{"compound": "GaS", "space_group": "Pnnm", "experiment": "GaS (P63/mmc): volume = 21.57 Å³/atom (diffraction)", "method": "GGA-PBEsol", "volume [Å³/atom]": 22.0}
{"compound": "rhombohedral AlSiS", "space_group": "R3̄m", "system": "P = 2 GPa", "method": "rev-vdW-DF2", "lowest optical phonon at the zone centre (negative if imaginary) [cm⁻¹]": 79.18, "mean lattice thermal conductivity at 300 K [W/(m K)]": 23.72, "lattice thermal conductivity across the c axis at 300 K [W/(m K)]": 32.14, "lattice thermal conductivity along the c axis at 300 K [W/(m K)]": 6.874, "mean lattice thermal conductivity at 300 K with a single isotope of each element [W/(m K)]": 24.17}
{"compound": "Nb2CuRh", "space_group": "C2/m", "method": "optB88-vdW", "density of states within about 0.4 eV of the Fermi level [states/eV per atom]": 0.794}
{"compound": "rhombohedral Si₄As₇N", "space_group": "R3", "method": "r²SCAN", "density of states within about 0.4 eV of the Fermi level [states/eV per atom]": 0.163}
{"compound": "tetragonal ordered MgSe₀.₄Te₀.₆", "space_group": "I4̄m2", "method": "GGA-PBEsol", "volume [Å³/atom]": 30.3}
{"compound": "monoclinic ordered Mg₀.₅Cd₀.₂₅Zn₀.₂₅Te", "space_group": "Cm", "system": "+0.75% uniaxial strain parallel to [010]", "method": "PET-OMat-S (machine-learned potential)", "volume [Å³/atom]": 33.8}
{"compound": "orthorhombic TaPd₂", "space_group": "Immm", "system": "-0.75% uniaxial strain parallel to [001]", "method": "OFR2", "calculated band gap [eV]": 0.00}
{"compound": "rhombohedral K₂TlAsCl₆", "space_group": "R3", "system": "(112̄0) plane strained biaxially by +1.6%, remaining dimensions unchanged", "method": "DD-RSH-CAM", "remark": "doubtful: the cells may differ in a second way, such as a distortion that only some of them made, so their differences needn't come from the stated change", "calculated smallest direct gap [eV]": 4.441}
{"compound": "Rh10SnPb", "space_group": "C2/m", "system": "-1% uniaxial strain along [100]", "method": "HSE", "calculated band gap [eV]": 0.00}
{"compound": "trigonal Hf₂FePd₉", "space_group": "P3̄m1", "method": "PBEsol+SOC", "remark": "not the ground state", "density of states within about 0.4 eV of the Fermi level [states/eV per atom]": 0.546, "largest spin moment on one atom [μB]": 3.398, "largest orbital moment on one atom, in size [μB]": 0.081}
{"compound": "rocksalt tin selenide", "space_group": "Fm3̄m", "experiment": "volume = 27.27 Å³/atom (diffraction)", "method": "r²SCAN", "remark": "doubtful: the cell's symmetry or starting geometry may have kept it from a lower structure", "volume [Å³/atom]": 27.2}
{"compound": "Cd2Hg3STe4", "space_group": "Cm", "method": "DFT-LDA", "calculated band gap [eV]": 0.00}
{"compound": "rhombohedral Sc₂Co₃Ga", "space_group": "R3̄m", "system": "P = 10 GPa", "method": "PBEsol+DMFT", "largest lasting moment of a d shell in the paramagnet [μB]": 0.235, "largest instantaneous moment of a d shell [μB]": 1.427, "mass enhancement of the quasiparticles": 1.360}
{"compound": "Ga3NPSb", "space_group": "P3m1", "system": "+0.75% shear strain between [0001] and [11-20]", "method": "r²SCAN", "remark": "without LO-TO splitting", "top optical phonon [cm-1]": 579}
{"compound": "In4AlGaAs4Sb2", "space_group": "P1", "method": "r²SCAN+SOC", "remark": "doubtful: it includes the strain energy of another functional's geometry", "energy of mixing from In2AlAs2Sb and In2GaAs2Sb in the Cm structure [meV/atom]": 0.712}
{"compound": "tetragonal ordered Ca₀.₅Sr₁.₅Zn", "space_group": "P4mm", "system": "keeping the BaSr₃Zn₂ lattice", "method": "r²SCAN", "density of states within about 0.2 eV of the Fermi level [states/eV per atom]": 0.874, "Drude plasma energy (mean over directions) [eV]": 3.579, "Drude plasma energy (in the basal plane) [eV]": 3.669, "Drude plasma energy (along c) [eV]": 3.391, "resistivity times mean free path, ρλ (mean over directions) [10⁻¹⁶ Ω m²]": 20.67, "resistivity times mean free path, ρλ (in the basal plane) [10⁻¹⁶ Ω m²]": 19.64}